Task: estimate the HSE06 hybrid DFT result for CsSrH₂F [P4/mmm, No. 123] (at a pressure of 1.5 GPa) (remark: without LO-TO splitting).
Answer: ω_max(Γ) 1129 cm⁻¹

Task: estimate the PET-OMAD-S (machine-learned potential) result for CaF₂ [Fm3̄m, No. 225] (remark: without LO-TO splitting).
Answer: ω_max(Γ) 317 cm⁻¹
In the lab, it shows a highest zone-centre phonon of 323 cm⁻¹ (fluorite, single crystal, 300 K, Raman spectroscopy).

Q: What does r2SCAN meta-GGA give for Mo₃RhAl₄ [Cmmm, No. 65]?
A: The atomic volume is 14.7 Å^3/atom.

Q: What does HSE06 hybrid DFT give for Al₂SSe₂ [Cm, No. 8]?
A: The computed band gap is 2.28 eV.

Task: estimate the DFT-LDA result for HgHfF6 [R-3] (remark: doubtful: it includes the strain energy of another functional's geometry).
Answer: ΔE_f -3.03 eV atom⁻¹

Q: What does GGA-PBEsol give for CaTi2Ir2 [I4/mmm] (at 7.5 GPa)?
A: The lowest zone-center optical phonon frequency (negative if imaginary) is 112.7 cm⁻¹.

Task: estimate the HSE06+BSE result for SrZn₂F₆ [C2/m, No. 12] (-2.4% equibiaxial strain in (001)).
Answer: lowest direct exciton binding energy 1.798 eV, E_X (lowest bright state) 5.843 eV and 589 nm refractive index with excitonic contributions included 1.527

Q: What does HSE06 hybrid DFT give for BaNa2Y [P4/mmm] (remark: doubtful: it relaxed to a cell whose proportions differ from the given one's by over 8%)?
A: The DOS within ~0.2 eV of E_F is 1.028 states/eV per atom and the average Fermi velocity is 2.811 10⁵ m/s.

Task: estimate the DFT-LDA result for MgZn₃S₂Se₂ [R3m, No. 160] (uniaxial strain ε = -1% along [0001]).
Answer: atomic volume 20.8 Å^3/atom

Q: What does GGA-PBEsol give for Ta3Mo5 [Im-3m] (on the lattice of V3Mo5)?
A: The λ is 0.243 and the electronic mean free path at T = 300 K is 22.25 nm.

Q: What does GGA-PBEsol give for SrNiCuSi [R3m, No. 160]?
A: The C13 is 26.71 GPa, the C33 is 118.4 GPa, the C44 is 16.84 GPa, the orientationally averaged unscreened plasma frequency is 5.062 eV, the Drude plasma frequency for light polarized in the basal plane is 6.030 eV and the direction-averaged ρλ is 13.30 10⁻¹⁶ Ω m².

Q: What does r2SCAN+D4 give for MgLuNO [Pmma] (remark: without LO-TO splitting)?
A: The ω_max(Γ) is 554 cm⁻¹.

Task: estimate the GGA-PBEsol result for In3BP3As [Cm].
Answer: atomic volume 21.9 Å^3/atom

Task: estimate the r2SCAN meta-GGA result for CrRh₄ [I4/m, No. 87] (uniaxial strain ε = -1% along [100]).
Answer: atomic volume 13.6 Å^3/atom

Q: What does WC+SOC give for Al₂Y [I4/mmm, No. 139] (with the lattice vectors of Mg₂Y)?
A: The DOS within ~0.2 eV of E_F is 0.908 states/eV per atom and the average Fermi velocity is 4.904 10⁵ m/s.

Task: estimate the HSE06 hybrid DFT result for MnGa₂Sn₆ [P6̄2m, No. 189] (remark: not the ground state).
Answer: computed band gap 0.00 eV

Q: What does MACE-MPA-0 (machine-learned potential) give for Au₄O₃ [I4₁/amd, No. 141]?
A: The ΔE_f is -0.08 eV atom⁻¹.

Task: estimate the HISS result for ZrTa3Ge2 [Fmm2].
Answer: atomic volume 17.2 Å^3/atom

Q: What does AFQMC give for zincblende BeSe?
A: The bulk elastic modulus is 82 GPa.
Experiment gives it a bulk modulus of 92 GPa (zincblende).

Q: What does HISS give for PtZnGe4N4 [P42/mcm]?
A: The atomic volume is 31.2 Å^3/atom.

Q: What does r2SCAN meta-GGA give for In₃Ga₂Al₂As₇ [I4̄m2, No. 119]?
A: The lowest zone-center optical phonon frequency (negative if imaginary) is 40.84 cm⁻¹.

Task: estimate the r2SCAN meta-GGA result for Rb₂TlInBr₄ [P2/m, No. 10].
Answer: conduction-band effective mass 0.45 m₀

Q: What does PET-OMat-S (machine-learned potential) give for CdGeP₂ chalcopyrite (-1.5% strain along [001], no Poisson relaxation) (remark: without LO-TO splitting)?
A: The ω_max(Γ) is 373 cm⁻¹.

Task: estimate the HSE06 hybrid DFT result for TiMoTe₄ [Pmmn, No. 59].
Answer: DOS within ~0.4 eV of E_F 0.416 states/eV per atom